Simulation summary

Formula & Space group & Method & Result & measured \\
\hline
ThMn$_{2}$C$_{2}$ & #164 & DFT-r2SCAN & ΔE$_{f}$ -0.17 eV per atom & - \\
TaOsGe & #216 & DFT-PBE & V/N 18.4 Å³ per atom & - \\
ScTi2Fe2Al3 & P4mm & DFT-PBE & magnetic moment 0.03 μB per atom & - \\
Bi2PdO4 & P4mm & r2SCAN+rVV10 & V/N 15.7 Å³ per atom & Bi2PdO4 (I4cm): volume 15.69 Å³/atom (diffraction) \\
Fe2CoNi & Pm-3m & DFT-r2SCAN & D$_{calc}$ 8.32 g/cc; decomposition energy ΔE$_{d}$ (compound minus competing phases) 79 meV atom⁻¹; E$_{coh}$ 4.76 eV per atom; total DOS at the Fermi energy 1.06 per eV per atom & - \\
Cs$_{2}$PbSnTe$_{4}$ & #121 & r2SCAN+rVV10 & modulus of rigidity 7 GPa; tensile modulus 18 GPa & - \\
Hg$_{4}$MnS$_{5}$ & #160 & r2SCAN+rVV10 & largest atom-resolved magnetic moment 4.19 μ_B; magnetic polarization J 0.00 T; energy change from FM to the most stable non-FM ordering -62 meV per magnetic atom & - \\
FeGaAl$_{11}$ & #8 & DFT-PBE & ΔE$_{f}$ -0.08 eV per atom & - \\